DFT results

Eu_{Ba} (10-fold site) in monoclinic BaHBr2 (space group #10) (1 out of 8) was studied in DFT-PBEsol (remark: doubtful), where its calculated energy gap between occupied and unoccupied states equals 1.228 eV.
Within DFT-r2SCAN, Zn_{In} in orthorhombic InSn2Br5 (space group #69) (1 out of 4) is found to have an a of 11.77 Å, a lattice parameter b of 11.80 Å and a unit-cell parameter c of 14.51 Å.
Within DFT-r2SCAN, neutral Al_{C} in monoclinic Ti8AlC4 (space group #12) (26-atom simulation cell) is found to have a DOS near EF (about ±0.4 eV) of 0.640 states/eV per atom.
Al_{Mo} in a sheet of NbMoS4 (+4% in-plane biaxial strain, 16.7% Al doping) was studied in r2SCAN+rVV10, where its work function Φ equals 6.22 eV.
A (110) film of LaCoPdP2 (about 8 Å thick ({100} on the underlying tetragonal axes), with Ru for the outermost Co) was studied in optB88-vdW, where its calculated band gap Eg equals 0.00 eV.
Within MS0, neutral V_{Po} in antifluorite dipotassium polonide (24-atom supercell, Po-rich conditions) (remark: doubtful: it includes the strain energy of another functional's geometry) is found to have a formation energy E_f of 3.14 eV.
The (100) surface of SrO2 (space group Immm) (18.9 Å film) was studied in optB88-vdW (remark: doubtful: it includes the strain energy of another functional's geometry), where its surface energy per unit area equals 1.01 J m⁻².
Within DFT-r2SCAN, tetragonal potassium azide is found to have an elastic stiffness constant C44 of 11.36 GPa, a Poisson's ratio (Voigt–Reuss–Hill average) of 0.259, an isotropic aggregate VP of 4.614 km s⁻¹, a transverse sound velocity vt of the polycrystalline aggregate of 2.630 km s⁻¹ and a Debye characteristic temperature from elastic data of 343.6 K. As measured, it has a C44 of 8.8 GPa (ultrasonic).
A (110)-oriented slab of Na2LiCoH6 (t ≈ 7 Å, outermost H atoms replaced with F) was studied in DFT-HSE06, where its conduction band minimum below the vacuum level equals 3.75 eV.
Within PET-OMat-S (machine-learned potential), a tetragonal SrPtAgGa2(100) slab (space group #129) (4.4 Å thick layer) is found to have a surface energy per unit area of 0.66 J m⁻².
Within DFT-r2SCAN, neutral V_{Ta} in tetragonal TaWRu6 (space group #123) (relative to the pure elements, supercell of 32 atoms) is found to have a formation energy E_f of 4.82 eV.
rhombohedral Zr8C5N3 (space group #166) was studied in DFT-PBEsol, where its DOS near EF (about ±0.4 eV) equals 0.235 states/eV per atom.
Zn_{Cu} in tetragonal La2AuCu2 (space group #127) (1 out of 12) was studied in DFT-r2SCAN, where its a equals 7.569 Å, its unit-cell parameter c equals 3.997 Å, its average distance from the impurity site to its closest neighbour equals 2.490 Å and its per-atom volume change ΔV/V0 equals 0.531 %.
Within DFT-PBEsol, tetragonal ScPd9Ag2 (space group #123) is found to have a DOS near EF (about ±0.4 eV) of 0.836 states/eV per atom.
a tetragonal LaOsGe3(100) slab (space group #107) (13.2 Å thick layer) was studied in DFT-PBEsol, where its calculated band gap Eg equals 0.00 eV.
Within rVV10, a sheet of Zr2SSe2Te (space group Cm) (2 layers) is found to have a DOS near EF (about ±0.2 eV) of 0.127 states/eV per atom.